First-principles data

With TPSS, we obtain for InSbSeTe$_2$ (R3m) (remark: doubtful: it includes the strain energy of another functional's geometry) an energy of formation of -0.26 eV/atom.

With DFT (LDA), we obtain for Co$_7$Ni$_3$ (C2/m) (remark: doubtful: it includes the strain energy of another functional's geometry) an energy of formation of 0.04 eV/atom.

Calculations on NaNiTl$_2$F$_6$ (I4/mmm) with DFT (r2SCAN) yield an energy of formation of -2.23 eV/atom.

Calculations on ordered Si$_{2.5}$Ge$_{0.5}$N$_4$ (Cc) with WC (remark: doubtful: it includes the strain energy of another functional's geometry) yield an energy of formation of -1.05 eV/atom.

With MACE-MPA-0+D3(BJ) (machine-learned potential), we obtain for HfSiO4 (Pmmm) an energy of formation of -3.07 eV/atom. As measured, HfSiO4 (I41/amd) has a formation enthalpy of -2050 kJ/mol (powder, 298 K, drop solution calorimetry).

Calculations on Sc$_5$Si$_4$ (C2/m) with DFT (r2SCAN) yield an energy of formation of -0.81 eV/atom.

Calculations on cubic BTO (Pm$\bar{3}$m) with DFT (r2SCAN) yield an energy of formation of -3.40 eV/atom. When BaTiO3 (P4mm) is measured, the formation enthalpy is -1659.8 kJ/mol, or -3.4405 eV/atom (298 K).

Calculations on Sc4ZrZn5 (P4/mmm) with PET-OMAD-S (machine-learned potential) yield an energy of formation of -0.38 eV/atom.

With r2SCAN+rVV10, we obtain for CrPt$_3$As$_2$ (Ibam) (remark: not the ground state; doubtful: it includes the strain energy of another functional's geometry) an energy of formation of -0.08 eV/atom.

Calculations on In$_4$AlNSb$_4$ (R3m) with r2SCAN+SOC (remark: doubtful: it includes the strain energy of another functional's geometry) yield an energy of formation of 0.09 eV/atom.

With SCAN+rVV10, we obtain for AgGaSeSO$_8$ (C2/m) (C2/m ordered phase, 100% dissimilar pairs) an energy of formation of -1.25 eV/atom.

Calculations on Ga$_2$AlP$_2$As (I4/mmm) with PET-OMAD-S (machine-learned potential) yield an energy of formation of -0.13 eV/atom.